Computed values

Q: What does DFT (PBEsol) give for GaAs [P63/mmc]?
A: The average volume per atom is 19.0 Å³/atom.
Experiment gives GaAs (F-43m) a volume of 22.59 Å³/atom (diffraction).

Task: estimate the DFT (PBE) result for Ge1 Pb6 Sn1 [P$\bar{4}$2m] (+1.5% biaxial strain in the (001) plane).
Answer: average volume per atom 40.7 Å³/atom

Task: estimate the DFT (PBE) result for Mg1 O2 Zn1 [P3m1] (+1.2% biaxial strain in the (0001) plane).
Answer: strain along the (0001) plane normal -1.293 %

Q: What does DFT (PBEsol) give for Al7 As6 Ga2 P3 [Cm] (-4.5% uniaxial strain along [100], other dimensions held)?
A: The orientationally averaged effective hole mass (harmonic average) is 0.247 m₀, the strain energy per atom is 20.74 meV atom⁻¹ and the σ (uniaxial, tension positive) is -6.793 GPa.

Task: estimate the DFT (PBE) result for cubic germanium(II) telluride [Fm$\bar{3}$m].
Answer: Voigt–Reuss–Hill shear modulus 41.21 GPa, Hill-averaged Young's modulus 96.20 GPa, elastic tensor component C$_{11}$ 145.0 GPa, elastic tensor component C$_{12}$ -0.20 GPa and elastic tensor component C$_{44}$ 27.66 GPa
In experiments on GeTe (R3m), the shear modulus is 20 GPa (resonant ultrasound spectroscopy at room temperature) and the Young's modulus is 50.9 GPa (resonant ultrasound spectroscopy at room temperature).

Q: What does DFT (PBE) give for iron hemiboride [I4/mcm]?
A: The magnetization M is 1.36 μ_B/atom.
In the lab, it shows a saturation moment per atom of 1.27 μB (extrapolated to 0 K).

Q: What does DFT (PBEsol) give for Ir1 Pt1 [Pm$\bar{3}$m]?
A: The ΔH$_{f}$ is 0.42 eV per atom.

Q: What does DFT (PBEsol) give for tetragonal chromium monoboride [I4$_{1}$/amd] (-1% uniaxial strain along [100])?
A: The lattice parameter c is 15.56 Å, the mass per unit volume is 6.450 g cm⁻³, the average nearest-neighbor distance ⟨d$_{NN}$⟩ is 1.948 Å, the minimum distance from B to its nearest neighbors is 1.760 Å and the distance from B to its farthest first-shell neighbor is 1.772 Å.
Measurements on unstrained CrB (MoB type (low-temperature modification), I41/amd) find a = 2.94, c = 15.72 Å. Measurements on unstrained CrB (tetragonal, I41/amd) find a density of 6.2 g/cm³.

Q: What does PBE+U give for Mn2PbSn2O8 [C2]?
A: The ΔH$_{f}$ is -1.49 eV per atom.

Task: estimate the DFT (PBE) result for CdZn2HgSe2Te2 [Cmm2].
Answer: average volume per atom 29.7 Å³/atom

Task: estimate the PBE+D3(BJ) result for a freestanding sheet of Be1 C1 Si1 Te1 (remark: doubtful).
Answer: conduction band minimum below the vacuum level 4.30 eV

Q: What does DFT (PBEsol) give for Nb1 O4 V1 [Cmmm] (+3% biaxial strain in the (010) plane)?
A: The distance from V to its farthest first-shell neighbor is 2.026 Å and the strain along the (010) plane normal is -1.383 %.

Task: estimate the DFT (PBE) result for zinc-blende AlP [F-43m] (-1.2% biaxial strain in the (110) plane).
Answer: mass per unit volume 2.337 g cm⁻³, average nearest-neighbor distance ⟨d$_{NN}$⟩ 2.368 Å, minimum distance from Al to its nearest neighbors 2.368 Å, distance from Al to its farthest first-shell neighbor 2.380 Å and strain along the (110) plane normal 0.777 %
In the lab, unstrained AlP (cubic, F-43m) shows a density of 2.4 g/cm³ (300 K).

Q: What does hybrid DFT (HSE06) give for Mo2 Si6 W1 [C222] (+2% uniaxial strain along [100], other dimensions held) (remark: doubtful: the step to a band edge, which was taken from another method's bands, may not hold here)?
A: The calculated VBM–CBM gap is 0.41 eV.

Q: What does SevenNet-l3i5 (machine-learned potential) give for Pt6CoNiSi8 [Cm] (+1% biaxial strain in the (001) plane)?
A: The average volume per atom is 14.7 Å³/atom.

Q: What does SevenNet-0 (machine-learned potential) give for Ga1 Li1 O8 W2 [P2/c] (+3% shear strain between [001] and [010])?
A: The strain energy per atom is 2.031 meV atom⁻¹ and the shear stress σ$_{s}$ is 1.921 GPa.

Task: estimate the DFT (PBE) result for VNiCd [Amm2].
Answer: maximum atom-resolved spin moment 2.020 μB

Task: estimate the DFT (r2SCAN) result for Y$_{2}$CdS$_{4}$ thiospinel (+1% biaxial strain in the (001) plane, other dimensions held).
Answer: electron band mass 0.26 m₀

Q: What does SevenNet-l3i5 (machine-learned potential) give for O6 Pb1 Sn1 Ti2 [P4/mmm] (at 3 GPa) (remark: without LO-TO splitting)?
A: The highest phonon wavenumber at q = 0 (without LO–TO splitting) is 701 cm⁻¹.

Task: estimate the PET-OMAD-S (machine-learned potential) result for SiO2 [Cc] (-1.5% uniaxial strain along [100]).
Answer: strain energy per atom 0.586 meV atom⁻¹ and σ (uniaxial, tension positive) -0.567 GPa

Task: estimate the MACE-MPA-0 (machine-learned potential) result for Co11 Pd3 [P3m1] (-1.2% biaxial strain in the (0001) plane).
Answer: strain energy per atom 4.729 meV atom⁻¹ and ⟨σ$_{∥}$⟩ (tension positive) -5.407 GPa

Q: What does DFT (PBEsol) give for Ta3 W1 [P4/mmm]?
A: The average volume per atom is 17.0 Å³/atom.

Q: What does DFT (LDA) give for Cd1 Hg1 S2 [P$\bar{4}$m2]?
A: The ΔH$_{f}$ is -0.47 eV per atom.

Q: What does PET-OMAD-S (machine-learned potential) give for Ge3 N8 Si3 [Imm2] (+2% biaxial strain in the (001) plane)?
A: The average volume per atom is 9.3 Å³/atom.